Simulation summary

Q: What does DFT (PBEsol) give for strontiofluorite (strontium difluoride)?
A: The mean atomic volume is 15.9 Å³ per atom.
Experiment gives it a volume of 15.54 Å³/atom (diffraction).

Q: What does DFT (PBEsol) give for K3TaO8 (space group I-42m) (on the lattice of Rb3TaO8)?
A: The mean nearest-neighbour (NN) spacing is 1.870 Å and the average distance from the K site to the atoms in its nearest-neighbour shell is 3.033 Å.

Q: What does DFT (LDA) give for cubic YZn3 intermetallic (space group Pm-3m, cubic)?
A: The E_form is -0.20 eV/atom.
Experimentally, YZn3 (Pnma) has a formation enthalpy of -158.2 kJ/mol (powder, 298 K, zinc vapour pressure by dew point).

Task: estimate the DFT (r2SCAN) result for tetragonal CuHg2AlS4 (copper mercury aluminum sulfide) (space group I-4, tetragonal).
Answer: theoretical band gap 0.50 eV